First-principles data

Task: estimate the HISS result for ordered SrS0.2Se0.8 [I4/mmm, #139].
Answer: theoretical energy band gap 3.49 eV

Task: estimate the DFT-PBEsol result for the (111) surface of Cr2Pt6B [Fm-3m] (9.2 Å film).
Answer: theoretical energy band gap 0.00 eV

Task: estimate the mBJ result for potassium sodium lead oxide (K2Na2PbO4) [C2/m, #12].
Answer: theoretical energy band gap 2.89 eV

Task: estimate the hybrid DFT (HSE06) result for a Lu2Si2O7(010) slab [P21/c, #14] (film 5.3 angstroms in thickness).
Answer: theoretical energy band gap 5.10 eV
As measured, bulk Lu2Si2O7 (C2/m) has an optical gap of 7.15 eV (10 K, exciton peak in synchrotron VUV luminescence excitation).

Task: estimate the r²SCAN+D3(BJ) result for Ti3Te2Se [C2/m, #12].
Answer: theoretical energy band gap 0.00 eV

Task: estimate the hybrid DFT (HSE06) result for the Ag-In-Au compound Ag6InAu [Pmm2, #25].
Answer: theoretical energy band gap 0.00 eV

Q: What does hybrid DFT (HSE06) give for the (11-20) surface of Co5Cu [P-6m2] (4.9 Å film)?
A: The theoretical energy band gap is 0.00 eV.

Task: estimate the vdW-DF-cx result for the (11-20) surface of Cu-In-Sn compound CuInSn [R-3m, #166] (film 6.7 angstroms in thickness).
Answer: theoretical energy band gap 0.00 eV

Q: What does hybrid DFT (HSE06) give for the (11-20) surface of Sc-Hf-Ir compound Sc2HfIr2 [P-3m1, #164] (film 6.7 angstroms in thickness)?
A: The theoretical energy band gap is 0.00 eV.

Task: estimate the hybrid DFT (HSE06) result for an Al2GaP2Sb(010) slab [Cm, #8] (film 6.0 angstroms in thickness).
Answer: theoretical energy band gap 0.95 eV

Q: What does DFT-PBEsol give for the (100) surface of AlBN2 [P-4m2] (9.8 Å film)?
A: The theoretical energy band gap is 2.07 eV.

Q: What does HSE12s give for a (110)-oriented film of titanium iridium oxide (TiIrO4) (~9 Å slab cut parallel to {100} of the tetragonal parent structure, with Se occupying the outermost O sites)?
A: The theoretical energy band gap is 0.00 eV.

Q: What does HISS+SOC give for a BeGeN2(010) slab [Pna21, #33] (film 8.9 angstroms in thickness)?
A: The theoretical energy band gap is 4.53 eV.
As measured, bulk BeGeN2 (Pmc21) has a band gap of 4.9 eV (powder, diffuse reflectance).

Task: estimate the SOGGA result for YPt2Sn [P63/mmc].
Answer: theoretical energy band gap 0.00 eV

Q: What does r²SCAN+SOC give for the (110) surface of Mg-Pt-Pd compound Mg3PtPd [Cmcm, #63] (film 8.8 angstroms in thickness)?
A: The theoretical energy band gap is 0.00 eV.

Task: estimate the hybrid DFT (HSE06) result for titanium selenide (Ti3Se) [Cmcm, #63].
Answer: theoretical energy band gap 0.00 eV

Task: estimate the HISS+SOC result for In3As2Sb [Cmc21].
Answer: theoretical energy band gap 0.25 eV

Task: estimate the hybrid DFT (HSE06) result for the (100) surface of Ba2SrFeO6 [I4/m] (5.9 Å film).
Answer: theoretical energy band gap 1.21 eV

Q: What does DD-RSH-CAM give for ZnLi2GeS4 [C2, #5]?
A: The theoretical energy band gap is 4.60 eV.
When ZnLi2GeS4 (β, monoclinic, Pc) is measured, the band gap is 3.49 eV.

Task: estimate the hybrid DFT (HSE06) result for titanium niobium boride (Ti2NbB4) [Immm, #71].
Answer: theoretical energy band gap 0.00 eV

Task: estimate the r²SCAN-L result for a 2D sheet of ordered In0.25Ga0.75Se [P2/m, #10] (1 layer thick).
Answer: theoretical energy band gap 2.04 eV

Task: estimate the r²SCAN+D3(BJ) result for Cu [R-3m, #166].
Answer: theoretical energy band gap 0.00 eV
Experimentally, Cu (Fm-3m) has a band gap of 0 eV (a metal, no gap).

Q: What does MS-PBEl give for the (100) surface of Ta-Au compound Ta2Au [Fmmm, #69] (film 9.1 angstroms in thickness)?
A: The theoretical energy band gap is 0.00 eV.

Q: What does hybrid DFT (HSE06) give for BiCa2SbO7 [Imma, #74]?
A: The theoretical energy band gap is 2.39 eV.